- Y2Ca3Sb4 in P4_1: r2SCAN meta-GGA mean atomic volume 30.0 A^3/atom
- Au2Pd in Immm: r2SCAN meta-GGA mean atomic volume 16.6 A^3/atom
- Fe6Mn2Ta in Imm2: r2SCAN meta-GGA mean atomic volume 13.0 A^3/atom
- Li2Se in I4/mmm: r2SCAN meta-GGA mean atomic volume 17.6 A^3/atom [measured: Li2Se (Fm-3m): volume 18.05 Å³/atom (diffraction)]
- Co2CaP2 in P-3m1: r2SCAN meta-GGA mean atomic volume 15.6 A^3/atom
- Be15Si2P10 in Imm2: r2SCAN meta-GGA mean atomic volume 13.6 A^3/atom
- Pb3TlO3F in Pm: r²SCAN+rVV10 mean atomic volume 19.7 A^3/atom
- Zn2HfMg in R3m: r2SCAN meta-GGA mean atomic volume 17.7 A^3/atom
- In2SiS5 in P1: r²SCAN+rVV10 mean atomic volume 23.6 A^3/atom
- SrTeF6 in Fdd2: r2SCAN meta-GGA mean atomic volume 15.5 A^3/atom
- SnZnNa2O4 in I-42m: r2SCAN meta-GGA mean atomic volume 14.3 A^3/atom
- NiBa2SeO6 in P6_3mc: r²SCAN+U mean atomic volume 13.2 A^3/atom
- Lu2RuO5 in P21/c: r2SCAN meta-GGA mean atomic volume 11.8 A^3/atom
- In2Cu3Sb4 in P-42m: r²SCAN+rVV10 mean atomic volume 26.2 A^3/atom
- PmP2O6Br in P2_1: r²SCAN+rVV10 mean atomic volume 15.8 A^3/atom
- Zr2SiN4 in Pbam: r2SCAN meta-GGA mean atomic volume 10.6 A^3/atom